Simulation summary

B2 MgY (Pm3̄m)
functional: GGA-PBE
remark: without LO-TO splitting
top optical phonon: 222 cm-1

HgSeSnTe (R3m)
functional: rVV10
remark: without LO-TO splitting
top optical phonon: 116 cm-1

AgCuNi₄Sn₂ (Pm)
functional: PET-OMat-S (machine-learned potential)
remark: without LO-TO splitting
top optical phonon: 230 cm-1

ordered Hf₀.₅Zr₀.₅O₂ (P4̄m2), +1.6% uniaxial strain parallel to [001]
functional: GGA-PBEsol
remark: without LO-TO splitting
top optical phonon: 659 cm-1

MgO (Fm-3m)
functional: GGA-PBE
remark: without LO-TO splitting
top optical phonon: 373 cm-1
experiment: highest zone-centre phonon = 401 cm⁻¹ (rocksalt, powder, IR absorption)

Hg4SSeTe2 (P3m1)
functional: Stillinger-Weber (force field)
remark: without LO-TO splitting
top optical phonon: 323 cm-1

PbSb2O6-type O₆Sb₂Sr
functional: GGA-PBEsol
remark: without LO-TO splitting
top optical phonon: 648 cm-1

TaSSe (P3m1)
functional: optB88-vdW
remark: without LO-TO splitting
top optical phonon: 344 cm-1